Calculated properties

compound  symmetry  case  theory  remark  result  measured
WSi$_{5}$C$_{6}$  Pmm2  neutral missing C atom (site 2 of 4), 48-atom cell  DFT-r2SCAN  -  mean outward shift of the defect site's first shell of neighbours 0.064 Å; largest shift of a host atom 0.174 Å  -
Cd$_{5}$ZnSTe$_{5}$  Pmm2  neutral Cd self-interstitial, 24-atom cell, from the pure elements  DFT (LDA)  doubtful: it includes the strain energy of another functional's geometry  formation energy 1.45 eV  -
In7As2Sb5  P1  neutral Sb interstitial, 42-atom cell  r2SCAN+D4  doubtful: the moment doesn't fit the electron count, so bands are partly filled on this k-mesh  net spin moment of the cell 0.750 μB; largest spin moment on one atom 0.181 μB  -
Ba$_{5}$Sn$_{2}$Bi  I4/mcm  -  DFT-PBEsol  -  density of states within about 0.4 eV of the Fermi level 0.572 states/eV per atom  -
PtAu$_{2}$(11$\bar{2}$0) surface  P$\bar{3}$m1  7.1 Å film  DFT-HSE06  -  computed band gap 0.00 eV  -
Co$_{5}$NiCu$_{2}$  Pmm2  -  DFT-r2SCAN  -  density of states within about 0.4 eV of the Fermi level 0.839 states/eV per atom; spin polarisation near the Fermi level -66.09 %; largest spin moment on one atom 1.954 μB  -
GdTlTe2  R-3m  (11-20) surface, 8.8 Å film  mBEEF  -  ionization potential 4.97 eV  -
La$_{3}$Pd$_{2}$CuIn$_{3}$  P31m  neutral Pd-on-In antisite, 27-atom cell, from the pure elements  r2SCAN+SOC  doubtful: it includes the strain energy of another functional's geometry  formation energy 0.29 eV  -
YScIr(0 0 1) surface  Pnma  17.1 Å film  DFT-r2SCAN  -  density of states within about 0.2 eV of the Fermi level 0.850 states/eV per atom  -
BaTiO$_{3}$  C222$_{1}$  Lu-for-Ba substitution (site 1 of 2), 1 in 6  DFT-r2SCAN  -  lattice constant a 5.733 Å; lattice constant b 9.886 Å; lattice constant c 13.90 Å; change in volume per atom -1.399 %  -
ilmenite-type ZnSnO$_{3}$  R$\bar{3}$  As-for-Sn substitution, 1 in 8  r2SCAN+rVV10  -  computed widest gap near the Fermi level 1.968 eV; computed gap between filled and empty levels 0.000 eV  undoped ZnSnO3 (R-3): optical gap 3.7 eV (at an unstated temperature, by optical absorption)
FeC$_{6}$N$_{6}$H$_{8}$O$_{2}$  C2/m  S-for-N substitution (next to 2 C), 1 in 12  vdW-DF2  doubtful  computed widest gap near the Fermi level 0.610 eV  -
CoPtAl$_{2}$  P2$_{1}$  -  LDA (VWN)  -  magnetic moment 0.00 μB/atom  -
InGa$_{4}$NAs$_{4}$(11$\bar{2}$0) surface  R3m  7.8 Å film  optB86b-vdW  -  electron affinity 4.38 eV  -
Pb$_{7}$SnSe$_{3}$Te$_{5}$  P1  In-for-Pb substitution (site 2 of 7), 1 in 14  PET-MAD-S 1.6 (machine-learned potential)  -  substitution energy 0.27 eV  -
NiSi$_{2}$  Fm$\bar{3}$m  Na-for-Ni substitution, 1 in 8  r2SCAN+rVV10  -  density of states within about 0.4 eV of the Fermi level 0.253 states/eV per atom  -
SrAu2In  R-3m  Sn substituting for In, 1 in 8  DFT-r2SCAN  -  density of states within about 0.4 eV of the Fermi level 0.444 states/eV per atom  -
Zn$_{2}$PSb$_{2}$As  Cc  -  SG4  -  density of states within about 0.4 eV of the Fermi level 0.189 states/eV per atom  -
HfCrP(0 0 1) surface  Pnma  3.7 Å film  DFT-PBEsol  -  density of states within about 0.2 eV of the Fermi level 0.887 states/eV per atom; spin polarisation near the Fermi level -6.33 %; largest spin moment on one atom 0.369 μB  -
Mn3Cr5Fe3Si5  R3m  -  PBEsol+DMFT  -  largest lasting moment of a d shell in the paramagnet 2.463 μB; largest instantaneous moment of a d shell 2.889 μB  -
In2AlPSb2  I-4m2  -  DFT-HSE06  -  computed widest gap near the Fermi level 0.869 eV; computed gap between filled and empty levels 0.869 eV  -
Pb$_{2}$AuI$_{7}$  P$\bar{1}$  neutral missing I atom (site 4 of 4), 30-atom cell  DFT-HSE06  doubtful  computed widest gap near the Fermi level 1.241 eV  -
SrNbIr(1 0 0) surface  P4/nmm  4.5 Å film  DFT (LDA)  -  work function 1.70 eV  -
VSn$_{2}$  -  (0001) slab, about 7 Å thick  DFT (LDA)  -  magnetic moment 0.54 μB/atom  -